[PBEsol on HSE06 bands + spin-orbit coupling] zinc-blende gallium(III) arsenide, +3% strain applied along the [001] axis: μn (directional avg., T = 300 K) = 10220 cm2/V·s, μe along the stress axis at 300 K = 9673 cm2/V·s, μn (⊥ stress, avg., 300 K) = 10490 cm2/V·s, directionally averaged hole mobility at 300 K = 770.1 cm2/V·s, hole mobility along the stress direction at 300 K = 485.0 cm2/V·s, average μh normal to the stress axis at 300 K = 912.7 cm2/V·s; vs measured: unstrained GaAs (F-43m): hole mobility = 450 cm²/(V s) (295 K, Hall mobility); unstrained GaAs (ZnS type, F-43m): electron mobility = 8500 cm²/(V s)